Mg<sub>3</sub>Cd<sub>3</sub>SeTe<sub>5</sub> (Cm, no. 8) by DFT-PBEsol => density 4.779 g/cm³, mean distance to the nearest neighbour 2.733 Å, lattice constant a 23.46 Å, lattice constant b 4.528 Å, lattice constant c 7.373 Å, β of the conventional cell 90.06 °
NiRu(110) (P4/mmm, no. 123), 9.0 Å slab by RPBE => density of states within about 0.2 eV of the Fermi level 1.524 states/eV per atom
orthorhombic germanium monosulfide, ultrathin sheet, number of layers: 4 by rev-vdW-DF2 => calculated smallest direct gap 1.299 eV; vs lab value: bulk GeS (Pnma): smallest direct gap = 1.59 eV (single crystal, 295 K, photoreflectance)
NiZnAs<sub>2</sub>Te<sub>2</sub>(100) (Pmn2<sub>1</sub>, no. 31), 4.3 Å slab by DFT-r2SCAN => ionization energy 5.07 eV
TaNbC<sub>2</sub> (P-6m2, no. 187) by DFT-PBE (remark: doubtful: it includes the strain energy of another functional's geometry) => energy of formation -0.48 eV/atom
Co (Fd-3m), (001) surface, 6.0 Å film by DFT-PBE => work function 4.33 eV; vs lab value: Co (P63/mmc): work function = 5 eV (approximate mid-value of reported values)
SnSi<sub>2</sub>Ge<sub>3</sub> (I-4m2, no. 119), neutral Sn-on-Ge antisite (next to 2 Si and 2 Sn), +1% biaxial strain in the (001) plane, 54-atom supercell by DFT-PBEsol => mean outward shift of the defect site's first shell of neighbours 0.120 Å, largest shift of a host atom 0.121 Å
Ni<sub>2</sub>SbAs(11-20) (P-6m2, no. 187), 7.5 Å slab by DFT-r2SCAN (remark: doubtful: it includes the strain energy of another functional's geometry) => surface energy 0.99 J/m2
Al<sub>2</sub>SbAs (P4mm, no. 99), ultrathin sheet, number of layers: 2 by PBE+D3(BJ) => work function 4.34 eV
LGSe(11-20) (R3m, no. 160), 8.1 Å slab by MS2 => ionization energy 6.02 eV
GeSe, As substituting for Se in a sheet, under -1% of biaxial strain in its plane, 1 in 16 by PBE+D3(BJ) (remark: doubtful: it includes the strain energy of another functional's geometry) => substitution energy 1.54 eV
sodium hydrogen sulfide(001) (P2<sub>1</sub>/m, no. 11), 11.6 Å slab by PET-OMAD-S+D3(BJ) (machine-learned potential) => surface energy 0.38 J/m2
SnGe<sub>10</sub>Si (Pm, no. 6), neutral Ge vacancy (site 7 of 10), 24-atom host supercell, chemical potentials taken from the elemental phases by DFT-r2SCAN (remark: doubtful: it includes the strain energy of another functional's geometry) => defect formation energy 1.93 eV
Zr<sub>2</sub>TiN<sub>3</sub> (P2/m, no. 10), Pb replacing Zr (site 3 of 3), site fraction 1/8 by DFT-PBE => substitution energy 6.50 eV
WCrSi<sub>4</sub> (C2/m, no. 12) by DFT-PBEsol => shortest distance between two atoms 2.512 Å
α-lithium metaborate by DFT-PBEsol => volume 9.2 Å³/atom; vs lab value: volume = 9.26 Å³/atom (diffraction)